Simulation summary

Hf3ZrO8 (#1) / DFT-HSE06 / computed least direct gap 5.57 eV / computed band gap with spin-orbit coupling 5.51 eV
LiAg3Sc4S8 (#166), carriers: holes, per-atom: 0.05 / DFT-r2SCAN (remark: the doped crystal may be unstable) / superconducting temperature with 0.05 holes per atom in r2SCAN 2.4 K / superconducting temperature by anisotropic theory with 0.05 holes per atom in r2SCAN 2.4 K / electron-phonon coupling λ with 0.05 holes per atom in r2SCAN 0.68 / logarithmic mean energy of the phonons that couple with 0.05 holes per atom in r2SCAN 7.6 meV
TiGe2O6 (P42/mnm) / DFT-r2SCAN / density 5.50 g/cm³ / energy above competing phases 34 meV/atom / cohesive energy 5.56 eV/atom
(0001) TiNiSb surface (#186), treated as non-magnetic / r2SCAN+rVV10 / surface energy 1.46 J/m2
VF2 (Pnma) / r2SCAN+U / bulk modulus 39 GPa
Ba2Ni2Cu (#164) / DFT-r2SCAN / volume 28.4 Å³/atom
ScMo3O7(OH) (P63mc) / r2SCAN+U / volume 11.1 Å³/atom
(001) IrTe3 surface (#58) / r2SCAN+rVV10 / surface energy 0.65 J/m2
PbSn3Se4 (#11), temperature: 900, bands: hse06, carriers: electrons, doping: 19 / AMSET without the carriers' screening of phonons (r2SCAN's bands fitted to HSE06's, with spin-orbit coupling) / mobility of electrons at 900 K by AMSET 34 cm²/(V s) / mobility of electrons at 900 K by AMSET along the second-best axis 26 cm²/(V s) / share of polar phonons in the pure crystal's scattering of electrons at 900 K 90 % / rate at which polar phonons scatter electrons in the pure crystal at 900 K 145.9 per ps / mobility with 10¹⁹ electrons per cm³ at 900 K by AMSET 33 cm²/(V s) / conductivity with 10¹⁹ electrons per cm³ at 900 K by AMSET 53 S/cm
α-vanadyl sulfate / r2SCAN+U / volume 11.4 Å³/atom [observed: volume = 11.48 Å³/atom (diffraction)]
SrCaNi2H6 (#225) / DFT-PBEsol / bulk modulus 97 GPa
BiSbTe3 (#160) / r2SCAN+rVV10 / lattice thermal conductivity along a at 300 K by the Boltzmann equation in r2SCAN 1.85 W/(m K) / lattice thermal conductivity along b at 300 K by the Boltzmann equation in r2SCAN 1.85 W/(m K) / lattice thermal conductivity along c at 300 K by the Boltzmann equation in r2SCAN 0.63 W/(m K) / free path beyond which half of the heat is carried at 300 K by the Boltzmann equation in r2SCAN 20.8 nm / mean lattice thermal conductivity with one isotope of each element at 300 K by the Boltzmann equation in r2SCAN 1.45 W/(m K) / share of the heat-carrying phonons' scattering that is by four-phonon collisions at 300 K by the Boltzmann equation in r2SCAN 8.2 % [observed: BiSbTe3 (R-3m): thermal conductivity = 0.6 W/(m K) (single crystal, in the basal plane, 298 K, lattice part, p-type), thermal conductivity = 1 W/(m K) (lattice part, p-type)]
Sr2HfO4 (#61) / DFT-r2SCAN / volume 15.2 Å³/atom
Ac4Mg3Cd5Al8 (#115) / DFT-r2SCAN / magnetic moment 0.00 μB/atom
VW2Se2S2 (P-1) / r2SCAN+rVV10 / volume 17.4 Å³/atom
ruthenium disulfide (#61) / DFT-r2SCAN / shear modulus 122 GPa / Young's modulus 298 GPa